Calculated properties

Task: estimate the GGA-PBEsol result for the (001) surface plane of SnV (I4/mmm) (22.3-Å-thick slab).
Answer: calculated electronic band gap 0.00 eV

Q: What does r2SCAN meta-GGA give for the (110) surface plane of Al3Ru2 (I4/mmm) (8.7-Å-thick slab)?
A: The E_surf is 2.21 J/m^2.

Q: What does BEEF-vdW give for a Vac(Ga)^{0} center (site 2 of 2) in Ga3AuV12 (Pmmm) (32-atom simulation cell, with respect to the elemental phases) (remark: doubtful: it includes the strain energy of another functional's geometry)?
A: The E_form is 3.57 eV.

Task: estimate the BEEF-vdW result for the (100) surface plane of CuLa3 (Imm2) (7.2-Å-thick slab).
Answer: E_vac − E_F 3.08 eV

Q: What does HSE12s give for the (111) surface of Rh3Ga (Pm-3m) (8.8 Å film)?
A: The electronic density of states near the Fermi level (within about 0.2 eV) is 0.596 states/eV per atom.

Q: What does HSE06 hybrid DFT give for ordered In0.8Ga0.2P0.2Sb0.8 (Cm)?
A: The calculated widest gap in the density of states around E_F is 0.326 eV and the calculated ε(lowest unoccupied) − ε(highest occupied) is 0.326 eV.

Task: estimate the GGA-PBEsol result for a slab cut parallel to the (10-10) plane of Ir3Ti4 (approx. thickness 13 Å, Zr instead of the outermost Ti).
Answer: E_vac − E_F 3.46 eV

Task: estimate the PET-OMAD-S (machine-learned potential) result for Sb16Te5Se (P2/m) (remark: doubtful: it includes the strain energy of another functional's geometry).
Answer: E_f -0.06 eV atom⁻¹

Q: What does MS0 give for a Lu(Ir) center in A15 IrNb3 (25% Lu substitution)?
A: The electronic density of states near the Fermi level (within about 0.4 eV) is 0.836 states/eV per atom.

Task: estimate the r2SCAN meta-GGA result for a neutral Fe-on-Cr antisite in Fe2CrCSn (P4/mmm) (30-atom cell).
Answer: electronic density of states near the Fermi level (within about 0.4 eV) 0.652 states/eV per atom, spin polarization near the Fermi level -23.99 %, total spin moment m_s of the cell 39.03 μ_B and largest local spin magnetic moment μ_spin 2.355 μ_B

Task: estimate the HSE06 hybrid DFT result for the (100) surface of MgZn4Se5 (I-4) (4.5 Å film).
Answer: calculated electronic band gap 3.02 eV

Q: What does MEAM (force field) give for CuCo8 (I4/mmm)?
A: The B_0 is 190 GPa.

Task: estimate the HISS result for Rb2SrSn2Se4 (C2/m).
Answer: calculated electronic band gap 1.30 eV

Q: What does r2SCAN meta-GGA give for the (110) surface of TiPtAu (I4mm) (7.1 Å film)?
A: The electronic density of states near the Fermi level (within about 0.2 eV) is 0.662 states/eV per atom.

Q: What does HSE06 hybrid DFT give for inverse perovskite Ba3GeO (Pnma)?
A: The unit-cell edge length a is 7.635 angstrom, the b-axis lattice constant is 10.77 angstrom, the lattice parameter c is 7.548 angstrom, the ρ is 5.357 g/cm3, the nearest-neighbor distance averaged over all atoms is 2.857 angstrom and the min. internuclear distance is 2.740 angstrom.
Measurements on it find a = 7.592, b = 10.732, c = 7.559 Å (orthorhombic inverse perovskite, ceramic, 300 K, powder XRD, on the paper's own axes).

Q: What does WC give for the (100) surface of PdCuGa (I4mm) (6.2 Å film)?
A: The E_surf is 1.64 J/m^2.